Simulation summary

PBEsol predicts that tetragonal PbTiO<sub>3</sub> [P4mm] (+1% biaxial strain in the (001) plane) has an E(ε) − E(0) of 1.301 meV atom⁻¹ and an average of the two in-plane principal stresses (tension taken as positive) of 1.674 GPa.
PBEsol predicts that a sheet of C (+2% uniaxial strain in its plane, at right angles to a shortest lattice vector, other dimensions held) has a lowest zone-center optical phonon frequency (negative if imaginary) of 875.8 cm⁻¹.
PBE+D3(BJ) predicts that ordered HfS<sub>0.5</sub>Se<sub>1.5</sub> [P3m1] (+2.4% uniaxial strain along [11-20]) has a conduction-band effective mass of 0.44 m0.
PBEsol predicts that W<sub>6</sub>Ag [Fmmm] has a formation energy of 0.18 eV/atom.
PBEsol gives KSr<sub>2</sub>AsI<sub>2</sub> [P-6m2] a hole conductivity effective mass (directional harmonic mean) of 1.067 m0, a Hill shear modulus of 13.31 GPa, an isotropic Young's modulus in the Voigt–Reuss–Hill (VRH) scheme of 33.63 GPa, an elastic modulus C<sub>11</sub> of 41.15 GPa and an elastic modulus C<sub>12</sub> of 18.72 GPa.
HSE06@PBE predicts that Cd3SeTe2 [Imm2] (+2.25% biaxial strain in the (001) plane) has a calculated lowest direct bandgap of 1.223 eV.
PBEsol predicts that ordered Ge<sub>0.5</sub>Si<sub>0.5</sub>O<sub>2</sub> [Cmmm] (at 3 GPa) has an ε<sub>s</sub> of 11.8.
PET-MAD-S 1.6+D3(BJ) (machine-learned potential) gives rhombohedral lutetium yttrium aluminum oxide LuYAl2O6 [R32] (+2% equibiaxial strain in (0001)) an average volume per atom of 10.2 Å^3/atom.
PET-OMAD-S (machine-learned potential) gives BaCaSb4 [Pm] a bulk modulus K of 36 GPa.
PBEsol gives ordered CdS<sub>0.25</sub>Se<sub>0.75</sub> [Cm] (+3% uniaxial strain along [010]) a conduction-band effective mass of 0.07 m0.
BLYP gives Rb2NaFeF6 [Fm-3m] (remark: without LO-TO splitting) a top zone-centre optical mode of 478 cm⁻¹.
LAK predicts that ordered In<sub>0.75</sub>Ga<sub>0.25</sub>Te<sub>0.5</sub>Se<sub>0.5</sub> [F222] (-2% uniaxial strain along [001]) has a calculated lowest direct bandgap of 0.451 eV.
PBE gives ScNi<sub>2</sub>Si<sub>3</sub> [I4/mmm] a highest spin magnetic moment among all atomic sites of 0.000 Bohr magnetons.
PBE predicts that Ta<sub>2</sub>V<sub>3</sub>Si<sub>3</sub> [Ibam] has a magnetization M of 0.00 μB/atom.
LDA gives Ti [Im-3m] a density of states within about 0.2 eV of the Fermi energy of 2.145 states/eV per atom and an average band velocity magnitude at E<sub>F</sub> of 3.107 10⁵ m/s.
PBEsol predicts that LaAu<sub>2</sub>Si<sub>2</sub> [I4/mmm] (-1.5% biaxial strain in the (001) plane, other dimensions held) has a density of states within about 0.2 eV of the Fermi energy of 0.258 states/eV per atom, an E(ε) − E(0) of 7.320 meV atom⁻¹ and an average of the two in-plane principal stresses (tension taken as positive) of -4.216 GPa.
PBE predicts that Ni<sub>3</sub>Ga<sub>2</sub>Sn<sub>2</sub> [Cm] has a density of states within about 0.2 eV of the Fermi energy of 0.478 states/eV per atom.
PBE gives ordered W<sub>0.25</sub>Mo<sub>0.75</sub>SeTe [Imm2] (+1.5% biaxial strain in the (010) plane) a conduction-band effective mass of 0.64 m0.
When MoTe2 (P21/m) is measured, a = 6.335, b = 3.471, c = 13.853 Å (monoclinic 1T', powder, 300 K, X-ray pair distribution function refinement, on the paper's own axes) and the density is 7.67 g/cm³ (β, monoclinic). r²SCAN+D3(BJ) gives β-MoTe<sub>2</sub> a length of lattice vector a of 6.328 angstrom, a unit-cell edge length b of 3.502 angstrom, a c-axis lattice parameter of 13.91 angstrom, a crystallographic density D<sub>x</sub> of 7.577 g/cc, an average distance from each atom to its closest neighbor of 2.733 angstrom and a conventional-cell β of 92.85 degrees.
SevenNet-l3i5 (machine-learned potential) gives PbAl2HfO6 [P-3m1] a formation energy of -2.54 eV/atom.
PET-OMAD-S+D3(BJ) (machine-learned potential) predicts that Y<sub>3</sub>Sc<sub>2</sub>N<sub>5</sub> [R-3m] has an average volume per atom of 12.7 Å^3/atom.
PBE gives VMo<sub>3</sub>STe<sub>7</sub> [P3m1] a density of states within about 0.4 eV of the Fermi energy of 0.267 states/eV per atom, a spin polarization near E<sub>F</sub> of -15.27 % and a highest spin magnetic moment among all atomic sites of 1.160 Bohr magnetons.
PBE predicts that Ta5VN3 [Cm] has a density of states within about 0.2 eV of the Fermi energy of 0.419 states/eV per atom.
r2SCAN predicts that LiMg<sub>2</sub>Ag [Fm-3m] (+1.5% uniaxial strain along [111]) has a length of lattice vector a of 6.647 angstrom, a crystallographic density D<sub>x</sub> of 3.696 g/cc, an average distance from each atom to its closest neighbor of 2.867 angstrom, a min. Mg–1NN distance of 2.867 angstrom, a maximum first-shell Mg–neighbour separation r<sub>max</sub> of 2.913 angstrom and an average transverse strain of -0.243 %.